- tetragonal ZrAl2CaO6 (P4/mmm), same cell size and shape as PbAl2ZrO6: GGA-PBEsol theoretical VBM–CBM gap 1.74 eV
- As4Se3S3, freestanding sheet, uniaxial strain ε_xx = +1%, x ∥ shortest lattice vector: HSE06 theoretical VBM–CBM gap 2.90 eV
- monoclinic lithium niobate (C2/m), uniaxially strained by +0.8% along [010]: HSE06@PBE theoretical VBM–CBM gap 5.61 eV [lab value: unstrained LiNbO3 (R3c): band gap = 4.0 eV (approximate value)]
- RuCuAl4 (Cmmm), -1% biaxial strain in the (100) plane: r²SCAN theoretical VBM–CBM gap 0.00 eV
- tetragonal MnLiAs (P4/nmm), under biaxial strain of +0.5% in the (001) plane: LDA theoretical VBM–CBM gap 0.00 eV
- monoclinic ZnCd5S5Se (P2): HSE06@PBE theoretical VBM–CBM gap 1.95 eV
- TaWO4 (P-6m2), -1.5% biaxial strain in the (0001) plane: rVV10 theoretical VBM–CBM gap 0.00 eV
- hexagonal titanium monosulfide (P-6m2): AM05 theoretical VBM–CBM gap 0.00 eV
- ZrO2 (P42/nmc), -0.8% biaxial strain in the (001) plane: GGA-PBEsol theoretical VBM–CBM gap 4.05 eV [lab value: unstrained ZrO2 (tetragonal, P42/nmc): band gap = 5.8 eV]
- tetragonal yttrium niobate (P-4m2): WC theoretical VBM–CBM gap 1.74 eV [lab value: YNbO4 (C2/c): band gap = 4.1 eV]
- cubic PTO (Pm-3m), same cell size and shape as PbZrO3: PBE0 theoretical VBM–CBM gap 3.49 eV
- cubic Ga16Ni7Ti6 (Fm-3m), under 4.5 GPa: LDA theoretical VBM–CBM gap 0.00 eV
- AgAu2Sn (R3m): r²SCAN+D3(BJ) theoretical VBM–CBM gap 0.00 eV
- HfSi5N8 (R-3m): HSE06@PBE theoretical VBM–CBM gap 3.27 eV
- cubic perovskite barium zirconate: GW (G0W0@PBE) theoretical VBM–CBM gap 4.58 eV [lab value: band gap = 5.3 eV (cubic perovskite)]
- rhombohedral lutetium chromite (R-3), same cell size and shape as LaCrO3: HSE06 theoretical VBM–CBM gap 3.49 eV
- monoclinic W2Se3Te (P21/m): GW (G0W0@PBEsol) theoretical VBM–CBM gap 1.01 eV
- CdSn4S5 (I4/mmm), +0.75% biaxial strain in the (001) plane: vdW-DF-C09 theoretical VBM–CBM gap 0.00 eV
- tetragonal SnPbO2Se (I4mm), under 9 GPa: r²SCAN theoretical VBM–CBM gap 0.00 eV
- tetragonal ZnSnCaO3 (P4mm), under 1 GPa: rev-vdW-DF2 theoretical VBM–CBM gap 0.16 eV
- cubic double perovskite GaSr2SbO6: rSCAN theoretical VBM–CBM gap 1.77 eV [lab value: GaSr2SbO6 (B-site ordered tetragonal double perovskite, I4/m): band gap = 3.83 eV (powder, 300 K, diffuse reflectance)]
- tungsten ditelluride, freestanding sheet, isotropic in-plane strain of +0.8%: GGA-PBEsol theoretical VBM–CBM gap 1.11 eV
- Ga2S3 (Imm2): PW91 theoretical VBM–CBM gap 1.58 eV [lab value: Ga2S3 (Cc): band gap = 3.2 eV]
- hexagonal indium nitride (P63/mmc): HSE06 theoretical VBM–CBM gap 0.35 eV [lab value: InN (P63mc): band gap = 0.68 eV (300 K, direct)]
- Sn2TiS4Se2, freestanding sheet: HSE06 theoretical VBM–CBM gap 1.04 eV
- tetragonal ZrHfBa2O6 (P4/mmm), same cell size and shape as Sr2HfZrO6: GGA-PBEsol theoretical VBM–CBM gap 3.37 eV
- tetragonal Mn2NCl (P-4m2): SCAN theoretical VBM–CBM gap 0.00 eV
- trigonal Ge2Sn (P-3m1): GGA-PBE theoretical VBM–CBM gap 0.00 eV
- tetragonal GaTiLa2O6 (P4/mmm), under 5 GPa: HSE06 theoretical VBM–CBM gap 0.00 eV
- trigonal MoReS2Te2 (P3m1), (0001) biaxial strain, ε_∥ = +1.6%, ε_⊥ = 0: LDA theoretical VBM–CBM gap 0.00 eV
- tin monoxide, freestanding sheet, uniaxial strain ε_xx = +1.5%, x ∥ shortest lattice vector: LDA theoretical VBM–CBM gap 2.94 eV
- InGaAl3As5 (R3m), -0.75% biaxial strain in the (0001) plane: HSEsol theoretical VBM–CBM gap 1.07 eV